First-principles data

Lu2TaIr5Si2 in P4/mbm by PBE -> density 15.72 g/cm³, energy above competing phases 43 meV/atom, cohesive energy 7.11 eV/atom, states at Fermi level 0.32 per eV per atom
Yb2InGe2 in P4/mbm by r²SCAN -> bulk modulus 62 GPa
tetragonal UAsTe in I4/mmm by r2SCAN+rVV10 -> shear modulus 48 GPa, Young's modulus 119 GPa
orthorhombic BiHgO2Br in Pbcn by r2SCAN+D4 -> net moment 0.00 μB/atom
hexagonal Cu3Sn intermetallic in P6_3/mmc by r²SCAN -> theoretical band gap 0.00 eV; vs experiment: Cu3Sn (phase not stated): band gap = 0 eV (a metal, no gap)
orthorhombic Co2OCl2 in Fddd by r2SCAN+U -> density 4.13 g/cm³
NiAs-type NiBi in P63/mmc by r2SCAN+rVV10 -> net moment 0.00 μB/atom
rhombohedral calcium palladium fluoride (CaPdF6) in R-3m by r2SCAN+rVV10 -> volume 12.0 Å³/atom; vs experiment: CaPdF6 (R-3): volume = 14.18 Å³/atom (diffraction)
triclinic Ge2SbTe2 in P1 by vdW-DF3-opt2 -> density 6.21 g/cm³, energy above competing phases 37 meV/atom
MgBe4S5 in I-4, compare: mixture by LDA -> volume in LDA 15.18 Å³ per atom, formation energy in LDA -1.168 eV per atom
hexagonal lanthanum scandium nickel phosphide (LaScNiP2) in P6_3mc by r²SCAN -> bulk modulus 111 GPa
KFe4O7 in P312 by r2SCAN+U -> net moment 0.00 μB/atom
orthorhombic cesium lanthanum cadmium telluride (CsLaCdTe3) in Cmcm by r²SCAN -> net moment 0.00 μB/atom
hexagonal LuIr2 intermetallic in P6_3/mmc by PBE -> energy of formation -0.81 eV/atom
Nb4Al in I4/mmm by r²SCAN -> theoretical band gap 0.00 eV
cubic TiBe4Al intermetallic in F-43m by r²SCAN -> volume 10.6 Å³/atom